DFT results

## intermetallic AgZn4Al2 [#12]
optPBE-vdW results
remark: doubtful
electronic density of states near the Fermi level (within about 0.2 eV): 0.337 states/eV per atom

## AgLiBeGeS4 [#82]
CAM-B3LYP+SOC results
calculated minimum vertical band gap: 5.330 eV
G_VRH: 30.77 GPa
modulus of elasticity (Hill average): 79.07 GPa
elastic modulus C11: 89.47 GPa
elastic modulus C12: 56.09 GPa
elastic modulus C13: 41.51 GPa

## ScAlN2 [C2/m], +2% uniaxial strain along [100]
DFT-HSE06 results
calculated band gap: 1.84 eV

## Na2PbZnF6 [Fm-3m]
TASK results
m_h* (harmonic average over directions): 0.846 m_0

## platinum telluride PtTe5 [#10]
SOGGA results
electronic density of states near the Fermi level (within about 0.4 eV): 0.377 states/eV per atom

## HP1-silicon(IV) sulfide [#14], pressure: 8 GPa
HSE06+D3 results
a: 5.758 angstrom
length of lattice vector b: 7.058 angstrom
lattice parameter c: 5.651 angstrom
ρ: 2.780 g cm⁻³
mean nearest-neighbour distance: 2.098 angstrom
minimum distance from Si to its nearest neighbors: 2.094 angstrom
experiment: SiS2 (orthorhombic, Ibam) at ambient pressure: density = 2.02 g/cm³

## Sr3BaN4Cl2 [#1]
r2SCAN+D3(BJ)-ATM results
formation enthalpy: -1.45 eV atom⁻¹

## B19 IrW [#51], +1.5% biaxial strain parallel to (100), zero out-of-plane strain
DFT-r2SCAN results
lowest zone-centre optic mode frequency (negative when imaginary): 84.99 cm-1

## Pd2CuAu [P4/mmm]
EAM (force field) results
atomic volume: 14.7 A^3/atom

## MoSnS3Te [#156], pressure: 4 GPa
r2SCAN+D3(BJ) results
remark: without LO-TO splitting
highest-frequency Γ mode without LO–TO splitting: 442 cm-1

## Mg2CaNSb [#123]
DFT (LDA) results
median photon energy hν for optical transitions: 2.584 eV

## VWS3Se [#156]
DFT (LDA) results
electronic density of states near the Fermi level (within about 0.2 eV): 0.530 states/eV per atom
maximum site-projected spin moment: 0.000 μ_B

## NbRhPb [F-43m]
DD-PBE0 results
calculated band gap: 0.96 eV

## gamma-TaNO, under biaxial strain of -1.2% in the (100) plane
DFT-r2SCAN results
atomic volume: 13.3 A^3/atom
experiment: unstrained TaNO (C2/m): volume = 13.51 Å³/atom (diffraction)

## AlB2-type scandium diboride [#191], under biaxial strain of -0.8% in the (0001) plane
PET-OMat-S (machine-learned potential) results
atomic volume: 9.9 A^3/atom
experiment: unstrained ScB2 (P6/mmm): volume = 10.08 Å³/atom (diffraction)

## GaBNAs [#38]
optB88-vdW results
formation enthalpy: -0.29 eV atom⁻¹